First-principles data

As₂CrZr₆ [P6̄2m, No. 189], under an applied pressure of 20 GPa | optB88-vdW | theoretical band gap 0.0 eV
zirconium(IV) molybdate [P3̄m1, No. 164], +1% [112̄0] uniaxial strain | rev-vdW-DF2 (remark: doubtful: a reported test of magnetic order or of stability may not show what is said of it) | energy relative to the unstrained cell -0.056 meV/atom
gallium monosulfide [R3̄m, No. 166], under an applied pressure of 2 GPa | r2SCANh | theoretical smallest direct gap 2.726 eV; vs experiment: GaS (3-layer polytype, R-3m): band gap 2.55 eV (film, room-temperature photoluminescence)
Br₆NaOs [R3̄m, No. 166], under an applied pressure of 1 GPa | GAM | largest spin moment on one atom 1.922 μB
BaIO₆Rh [P312, No. 149], under an applied pressure of 5 GPa | hybrid DFT (HSE06) (remark: doubtful: two programs disagree under PBEsol) | theoretical smallest direct gap 3.940 eV
CaC2-type yttrium dicarbide, +2% uniaxial deformation along [110], cell otherwise fixed | DFT (r2SCAN) | density of states within about 0.2 eV of the Fermi level 0.245 states/eV per atom | mean Fermi velocity 9.524 10⁵ m/s | energy relative to the unstrained cell 3.527 meV/atom | uniaxial stress, positive in tension 3.950 GPa
ordered In₀.₅Al₀.₅P₀.₅As₀.₅ [Pmm2, No. 25], +3% [001] uniaxial strain | PET-OMat-S (machine-learned potential) | energy relative to the unstrained cell 4.257 meV/atom | uniaxial stress, positive in tension 1.905 GPa
C₃In₄ [R3̄m, No. 166] | SevenNet-0 (machine-learned potential) | shear modulus (Hill average) 50.50 GPa | Young's modulus (Hill average) 134.6 GPa | elastic constant C11 206.8 GPa | elastic constant C12 111.2 GPa | elastic constant C13 81.62 GPa | elastic constant C33 241.9 GPa
Na2InAlS4 [I-4] | hybrid DFT (HSE06) | theoretical smallest direct gap 3.848 eV | hole mass (harmonic mean over directions) 0.806 m_e
Ag₂HfSSe₂ [C2/m, No. 12] | MACE-MPA-0 (machine-learned potential) | volume 24 Å³/atom
ordered Zr₀.₅Ti₀.₅N [C2, No. 5], -3% (010) biaxial strain | DFT (r2SCAN) | density of states within about 0.4 eV of the Fermi level 0.371 states/eV per atom | energy relative to the unstrained cell 35.13 meV/atom | mean in-plane stress, positive in tension -18.25 GPa
Fe4PdPtB4 [P4/m], no spin | PBEsol+SOC | density of states within about 0.4 eV of the Fermi level 1.161 states/eV per atom | energy relative to the ferromagnetic start 154.4 meV per Fe atom
Ni₂Sb₂Zr [I4/mmm, No. 139] | PET-OMat-S (machine-learned potential) (remark: without LO-TO splitting) | top optical phonon 235 cm-1
ordered Fe₅Al₀.₅Ga₂.₅ [Immm, No. 71] | DFT (LDA) (remark: doubtful: it includes the strain energy of another functional's geometry) | energy of formation -0.2 eV/atom
MnAgGa2 [P4/mmm] | DFT-PBEsol | lowest optical phonon at the zone centre (negative if imaginary) 44.50 cm⁻¹
ferrous telluride [I4/m, No. 87] | DFT-PBEsol | volume 19 Å³/atom; vs experiment: FeTe (P63/mmc): volume 17.67 Å³/atom (diffraction)
CaCdO₆TeZn [R3, No. 146] | DFT-PBEsol | theoretical band gap 1.7 eV
O₄Rb₃Rh [I4/mmm, No. 139] | revTPSS | net moment 0.3 μB/atom
Ag₃F₇Ge [R3m, No. 160], -3% [112̄0] uniaxial strain | SevenNet-l3i5 (machine-learned potential) | volume 14 Å³/atom
CsGaSe₃ [Cc, No. 9], [100]–[010] shear strain: +1.5% | hybrid DFT (HSE06) | mean distance to the nearest neighbour 2.647 Å | shortest distance from Cs to its first shell of neighbours 3.717 Å | longest distance from Cs to its first shell of neighbours 4.050 Å
L12 NbRu₃, -2.4% [110] uniaxial strain | vdW-DF | density of states within about 0.2 eV of the Fermi level 1.135 states/eV per atom | mean Fermi velocity 4.724 10⁵ m/s
Ni₂PtTi [P4/mmm, No. 123], +3% (001) biaxial strain | DFT (LDA) | mean Fermi velocity 1.608 10⁵ m/s
UCu5 [F-43m] | LDA+SOC | volume 13 Å³/atom
AgCuAuI2Br2 [C2] | DFT-PBEsol | density of states within about 0.4 eV of the Fermi level 0.737 states/eV per atom
SrPtCuGa2 [P4/nmm], +1.5% biaxial strain in the (001) plane | r2SCAN+D3(BJ)-ATM | volume 19 Å³/atom
Ga₂Ti₃ [P4/mbm, No. 127] | DFT (r2SCAN) | density 5.776 g/cm³ | mean distance to the nearest neighbour 2.582 Å | lattice constant a 6.991 Å | lattice constant c 3.330 Å | mean distance from the Ti site to its first shell of neighbours 2.854 Å
Sn4S2OSe3Te2 [Pm], +0.8% biaxial strain in the (001) plane | r2SCAN+rVV10 | lattice constant a 6.521 Å | lattice constant b 3.808 Å | lattice constant c 12.44 Å | density 5.630 g/cm³ | mean distance to the nearest neighbour 2.577 Å | shortest distance from S to its first shell of neighbours 2.596 Å
CuNbSb₃Ta [I2₁2₁2₁, No. 24] | DFT (r2SCAN) | energy of formation -0.1 eV/atom
D019 Ir₃Mo, -0.5% (0001) biaxial strain | BLYP | theoretical band gap 0.0 eV
CrPt6Sb [P4/mmm] | MACE-MPA-0 (machine-learned potential) | shear modulus (Hill average) 45.54 GPa | Young's modulus (Hill average) 127.1 GPa | elastic constant C11 264.8 GPa | elastic constant C12 172.3 GPa | elastic constant C13 176.5 GPa | elastic constant C33 245.6 GPa
Ga₂In [I4/mmm, No. 139] | DFT (r2SCAN) | bulk modulus 51 GPa
BaCa₂NP [P4/mmm, No. 123], under an applied pressure of 4.5 GPa | HSE12s | volume 23 Å³/atom